DFT results

crystal, symmetry, system, functional, remark, result, experimental value
Mg2Y3Zn, "P-3m1, no. 164", -, DFT (PBEsol), -, computed band gap 0.00 eV, -
CoRu2Sb, "P4/mmm, no. 123", -, PET-OMat-S (machine-learned potential), not the ground state, incompressibility 185 GPa, -
Co2PtPdSi2, "P-4m2, no. 115", -, DFT-LDA, -, computed band gap 0.00 eV, -
Zr4IrCu, "P4/mmm, no. 123", -, DFT (PBEsol), -, DOS near EF (about ±0.4 eV) 0.785 states/eV per atom, -
RbKCdO2, "I4mm, no. 107", -, SevenNet-l3i5+D3(BJ) (machine-learned potential), -, heat of formation -1.14 eV atom⁻¹, -
CrMoP2, "P-3m1, no. 164", 1 + 1 superlattice, hybrid DFT (HSE06), -, computed band gap 0.00 eV, -
Ti6SnGeN2, "Amm2, no. 38", 1 + 1 superlattice, hybrid DFT (HSE06), -, heat of formation -1.13 eV atom⁻¹, -
VNiGe, "P-6m2, no. 187", -, LAK, -, DOS near EF (about ±0.4 eV) 0.970 states/eV per atom, -
Al2PBi, "R-3m, no. 166", -, DFT (r2SCAN), -, reflectance R at λ = 589 nm 46.83 %; n at 589 nm 3.301; imaginary refractive index (589 nm) 2.517; n at 193 nm 0.830; imaginary refractive index (193 nm) 2.561, -
MgHf2In, P4/mmm, -, r2SCAN+SOC, -, DOS near EF (about ±0.4 eV) 0.769 states/eV per atom, -
chalcopyrite silver thiogallate, -, -, DFT (PBEsol), -, volume 21.2 Å³ per atom, volume = 21.30 Å³/atom (diffraction)
TaNbCo, "P4/nbm, no. 125", 2 + 2 superlattice, PET-OMat-S (machine-learned potential), -, incompressibility 204 GPa, -
Ir2Co3Ni3, "Pmm2, no. 25", 1 + 1 superlattice, DFT (r2SCAN), -, average nearest-neighbor distance around Ni (CN = 12) 2.556 Å, -
LiMgYAg, "Pmm2, no. 25", 2 + 2 superlattice, DFT (r2SCAN), "doubtful: the cells may differ in a second way, such as a distortion that only some of them made, so their differences needn't come from the stated change", DOS near EF (about ±0.4 eV) 0.728 states/eV per atom, -
WIr2Pt2, "P4/n, no. 85", 2 + 2 superlattice, DFT (r2SCAN), -, volume 14.9 Å³ per atom, -
Zr4Mn3Rh, P4/mmm, -, DFT (r2SCAN), -, reflectance R at λ = 589 nm 47.13 %; n at 193 nm 1.323; imaginary refractive index (193 nm) 2.355, -
Ti4Mo, "I4/m, no. 87", -, DFT (r2SCAN), -, DOS near EF (about ±0.4 eV) 1.405 states/eV per atom, -
MgCuAgSnTe4, "P2, no. 3", 2 + 2 superlattice, PET-MAD-S 1.6 (machine-learned potential), -, GH 14.39 GPa; Young's modulus (Voigt–Reuss–Hill average) 38.80 GPa; νH 0.348; polycrystalline longitudinal sound velocity 3.386 km s⁻¹; isotropic aggregate VS 1.635 km s⁻¹; Debye characteristic temperature from elastic data 172.7 K, -
Mg4Ag6InHg, "P2/m, no. 10", 1 + 1 superlattice, DFT (PBEsol), -, heat of formation -0.20 eV atom⁻¹, -
Cd4MgHgSe4Te2, "Pmm2, no. 25", 1 + 1 superlattice, PBEsol+D3, -, heat of formation -0.45 eV atom⁻¹, -
C15 ZrMn2, "Fd-3m, no. 227", -, DFT (PBEsol), -, lattice parameter a 6.926 Å; mass density 8.042 g cm⁻³; mean distance to the closest neighbouring atom 2.590 Å; average nearest-neighbor distance around Zr (CN = 16) 2.903 Å, -
La2Y2Mg2AlGa, "P4mm, no. 99", 1 + 1 superlattice, DFT (r2SCAN), -, mass density 4.578 g cm⁻³; mean distance to the closest neighbouring atom 3.194 Å; lattice parameter a 5.314 Å; lattice parameter c 7.718 Å; average nearest-neighbor distance around Al (CN = 13) 3.400 Å; average nearest-neighbor distance around Ga (CN = 13) 3.400 Å, -
Cr4AsP, "P4/mmm, no. 123", 1 + 1 superlattice, MGGAC, not the ground state, DOS near EF (about ±0.4 eV) 0.603 states/eV per atom; spin polarisation of the electronic states near the Fermi level -35.59 %; largest atomic spin magnetic moment 3.066 μ_B, -
BaAuGa, "Pnma, no. 62", -, vdW-DF-cx, -, DOS near EF (about ±0.4 eV) 0.511 states/eV per atom, -